PBEsol predicts that a neutral missing oxygen atom (V(O)) (site 1 of 2) in cubic MnCr2O4 [F-43m] (periodic cell with 28 atoms) has a computed widest band gap in the vicinity of the Fermi level of 0.658 eV and a computed highest occupied to lowest unoccupied eigenvalue gap of 0.658 eV. When undoped MnCr2O4 (Fd-3m) is measured, the band gap is 2.5 eV (single crystal, 10 K, optical conductivity onset from reflectivity). PBEsol predicts that trigonal In3AsSb2 [P3m1] (remark: doubtful) has a density of states within about 0.4 eV of the Fermi energy of 0.061 states/eV per atom.